Calculated properties

| compound | symmetry | system | experimental value | method | remark | result |
|---|---|---|---|---|---|---|
| GaAl4Sb5 | I-4 | - | Al0.8Ga0.2Sb (alloy, F-43m): band gap = 1.49 eV (300 K, cast ingot, p-type 8.6e17 to 2.8e18 cm-3, optical) | HSE | - | computed energy gap 1.68 eV |
| B2 AlRu | - | shear strain of +4.5% between the [001] and [110] directions | - | TM | - | N(E) within ~0.2 eV of EF 0.784 states/eV per atom; average band velocity magnitude at EF 5.552 10⁵ m/s; E(ε) − E(0) 11.74 meV/atom; shear stress τ 6.359 GPa |
| HfSrF6 | R-3m | - | - | r2SCAN+D3(BJ)-ATM | doubtful | hole effective mass mh* harmonically averaged over directions 2.911 m_0 |
| InTlRbCsO4 | P2/m | - | - | r2SCAN+D4 | doubtful | hole effective mass mh* harmonically averaged over directions 1.271 m_0 |
| GeSSe | I212121 | - | - | GGA-PBEsol | without LO-TO splitting | top zone-centre optical mode 378 1/cm |
| MgGeN2 | I-42d | - | - | SevenNet-0 (machine-learned potential) | - | C44 113.7 GPa; VRH Poisson's ratio 0.290; longitudinal sound speed in the polycrystalline material 7.538 km/s; vt (polycrystal) 4.101 km/s; Debye temperature from elastic constants 593.8 K |
| Al3PdSr3Ge2 | P-62m | - | - | HSE | doubtful | N(E) within ~0.2 eV of EF 0.366 states/eV per atom |
| ZnCdSeTe | P3m1 | -1.5% biaxial strain parallel to (0001) | - | Stillinger-Weber (force field) | - | E(ε) − E(0) 3.959 meV/atom; mean in-plane stress (negative in compression) -1.573 GPa |
| ZnSrO2 | Pnma | - | ZnSrO2 (Pnma): band gap = 3.95 eV (nanostructure, optical absorption edge) | rMGGAC | - | computed energy gap 2.98 eV |
| Al2Ru3Si | P4/mmm | - | - | r²SCAN | - | formation energy from the elements -0.75 eV per atom |
| ZnMg5Te6 | P-31m | +2% axial strain along [0001] at fixed cross-section | - | HSE | - | lowest zone-center optical phonon frequency (negative if imaginary) 34.94 1/cm |
| AuNa4IBrCl | P2/m | - | - | GGA-PBEsol | - | volume 26.7 A^3/atom |
| BaSr4S5 | I4/mmm | - | - | r2SCANh | - | computed minimum vertical band gap 3.364 eV |
| MgNbNi2 | P4/mmm | - | - | PET-OMat-S (machine-learned potential) | - | lowest zone-center optical phonon frequency (negative if imaginary) 145.1 1/cm |
| ZrTiSe3S3 | Pm | - | - | rVV10 | - | formation energy from the elements -1.07 eV per atom |
| ZnCd5SSe5 | R3 | - | - | GGA-PBEsol | - | computed energy gap 0.72 eV |